Simulation summary

r2SCAN+rVV10 predicts that monoclinic TlInPbBr<sub>2</sub>I<sub>2</sub> (Cm) has an atomic volume of 37.5 Å^3/atom.
PBEsol gives Ge3Si3C2 (Pmm2) (at 6 GPa) an atomic volume of 15.0 Å^3/atom.
PBEsol gives rhombohedral Rb<sub>3</sub>WO<sub>3</sub>F<sub>3</sub> (R3) an atomic volume of 18.9 Å^3/atom.
PET-MAD-S 1.6 (machine-learned potential) gives rhombohedral GaAl<sub>3</sub>BAs<sub>5</sub> (R3m) (biaxially strained by +0.75% in the (0001) plane) an atomic volume of 21.3 Å^3/atom.
PBEsol gives α-GeTe (R3m) an atomic volume of 26.2 Å^3/atom. In experiments on GeTe (Fm-3m), the volume is 26.81 Å³/atom (diffraction).
r2SCAN+rVV10 predicts that hexagonal TiNiGe (P-62m) has an atomic volume of 13.6 Å^3/atom.
HSE06 gives orthorhombic Ca<sub>2</sub>Pt<sub>2</sub>Ga (Immm) an atomic volume of 21.4 Å^3/atom.
rVV10 predicts that triclinic HfZr<sub>2</sub>Se<sub>3</sub>S<sub>3</sub> (P1) has an atomic volume of 24.6 Å^3/atom.
r2SCAN predicts that monoclinic Cs<sub>2</sub>Mg<sub>2</sub>CuAgSe<sub>4</sub> (C2/m) has an atomic volume of 29.7 Å^3/atom.
PBEsol predicts that Ag3Zn (Pm-3m) has an atomic volume of 16.0 Å^3/atom.
BEEF-vdW predicts that tetragonal LaPdZnGe<sub>2</sub> (I-4m2) (biaxially strained by -2% in the (110) plane) has an atomic volume of 19.6 Å^3/atom.
PBEsol gives Ti4Te3Se (C2) an atomic volume of 19.5 Å^3/atom.
SevenNet-l3i5 (machine-learned potential) gives stannite CoCu2S4Si (remark: not the ground state) an atomic volume of 17.7 Å^3/atom. As measured, it has a volume of 17.87 Å³/atom (diffraction).
PET-OMAD-S (machine-learned potential) gives tetragonal Sr4SbPBr2 (I-4m2, No. 119) an atomic volume of 32.7 Å^3/atom.
PBEsol gives monoclinic ZnSeF (C2) (biaxially strained by +1.6% in the (001) plane) an atomic volume of 21.4 Å^3/atom.
r2SCAN gives hexagonal ordered Lu<sub>2</sub>CS<sub>0.5</sub>Se<sub>0.5</sub> (P-6m2) an atomic volume of 18.0 Å^3/atom.
HSE06 predicts that trigonal BaInAlGe<sub>2</sub> (P3m1) has an atomic volume of 26.8 Å^3/atom.
r2SCAN gives orthorhombic ordered PbS<sub>0.75</sub>Se<sub>0.25</sub> (Pmmm) an atomic volume of 27.4 Å^3/atom.
r2SCAN gives tetragonal ordered In<sub>0.5</sub>Ga<sub>0.25</sub>Al<sub>0.25</sub>Sb (P-4m2) an atomic volume of 32.1 Å^3/atom.
HISS predicts that tetragonal TaPd<sub>2</sub>In (P4/mmm) has an atomic volume of 16.6 Å^3/atom.
PBEsol gives monoclinic ordered Hf<sub>0.25</sub>Zr<sub>0.25</sub>Ti<sub>0.5</sub>Ge<sub>0.5</sub>Si<sub>1.5</sub> (C2) an atomic volume of 15.3 Å^3/atom.
rev-vdW-DF2 predicts that tetragonal Hf<sub>3</sub>Te<sub>2</sub> (I4/mmm) (ε_[100] = +3%, uniaxial) has an atomic volume of 25.6 Å^3/atom.
LDA gives GaB4P4Sb (I-4) an atomic volume of 13.8 Å^3/atom.
GFN1-xTB (tight binding) predicts that orthorhombic GaAl<sub>5</sub>As<sub>6</sub> (C222) has an atomic volume of 22.1 Å^3/atom.
PBEsol predicts that rhombohedral ordered CdSe<sub>0.6</sub>Te<sub>0.4</sub> (R3m) (ε_[0001] = +0.75%, uniaxial) has an atomic volume of 30.5 Å^3/atom.
TM predicts that TaInS2 (P-6m2) (-1.2% uniaxial strain along [0001]) has an atomic volume of 20.1 Å^3/atom.
PBEsol predicts that cubic LiTiIrSn (F-43m) has an atomic volume of 15.2 Å^3/atom.
PBEsol predicts that orthorhombic Al<sub>2</sub>STe<sub>2</sub> (Imm2) (remark: doubtful: two programs disagree under PBEsol) has an atomic volume of 28.5 Å^3/atom.
LDA gives tetragonal In<sub>2</sub>GaAl<sub>3</sub>Sb<sub>6</sub> (P-4m2) an atomic volume of 30.0 Å^3/atom.
r2SCAN predicts that tetragonal CaZr<sub>2</sub>Ru<sub>2</sub> (I4/mmm) has an atomic volume of 22.0 Å^3/atom.
r2SCAN predicts that Ba4SeTe3 (Pmmm) (-1.6% biaxial strain in the (001) plane) has an atomic volume of 41.4 Å^3/atom.
r2SCAN+D3(BJ) gives Al3GaPAsSb2 (Amm2) an atomic volume of 24.9 Å^3/atom.